Simulation summary

Formula  Space group  Case  lab value  Theory  Remark  Result
Sc3Bi2Se (scandium bismuth selenide)  C2/m  -  -  DFT-LDA  -  density of states within about 0.4 eV of the Fermi energy 0.464 states/eV per atom
Hf2TiN2 (hafnium titanium nitride)  C2/m  oxygen substitutional on nitrogen (next to 5 Hf and 1 Ti), 1 out of 12  -  rev-vdW-DF2  -  density of states within about 0.4 eV of the Fermi energy 0.448 states/eV per atom
Ti4GaGeN2  P-6m2  zinc substitutional on gallium, 1 out of 4  -  r2SCAN+rVV10+SOC  -  density of states within about 0.4 eV of the Fermi energy 0.459 states/eV per atom
RbNa2SbO4  I-42m  (1 0 0) surface, thickness t = 5.9 Å  -  HSE12s  -  theoretical minimum direct band gap 4.614 eV
ilmenite-type MgGeO3  R-3  -  MgGeO3 (Pbca): optical gap = 5.68 eV (polycrystal, 295 K, diffuse reflectance)  HSE06 hybrid DFT  -  theoretical widest DOS gap near the Fermi level E_F 6.017 eV; theoretical E_LUMO − E_HOMO 6.017 eV
FeCuO3 (iron copper oxide)  R-3  neutral native iron interstitial, 40-atom supercell  -  r2SCAN meta-GGA  not the ground state  total spin moment per cell 26 μB; maximum site-projected spin moment 3.809 μB
Cs2N3Br  P4/mbm  (1 0 0) surface, thickness t = 6.3 Å  -  DFT (PBEsol)  -  specific surface energy 0.2 J/m2
Li2InSbSe4  I-4m2  (1 0 0) surface, thickness t = 5.6 Å  -  DFT-LDA  -  electron affinity (EA) 4.3 eV
Ag2ZnSnS2Te2  Fmm2  lead substitutional on tin, 1 out of 4  -  HSE06 hybrid DFT  -  theoretical E_LUMO − E_HOMO 0.000 eV
ZnP2 (zinc phosphide)  Pna21  (0 1 0) surface, thickness t = 7.6 Å  -  r2SCAN meta-GGA  doubtful  WF 5.2 eV
ZrSb  Cmcm  -  -  r2SCAN+D3(BJ)-ATM  -  density of states within about 0.4 eV of the Fermi energy 0.571 states/eV per atom
VPd6Cu5  Cmmm  (010) surface, 5.8 Å film  -  r2SCAN meta-GGA  -  specific surface energy 1.6 J/m2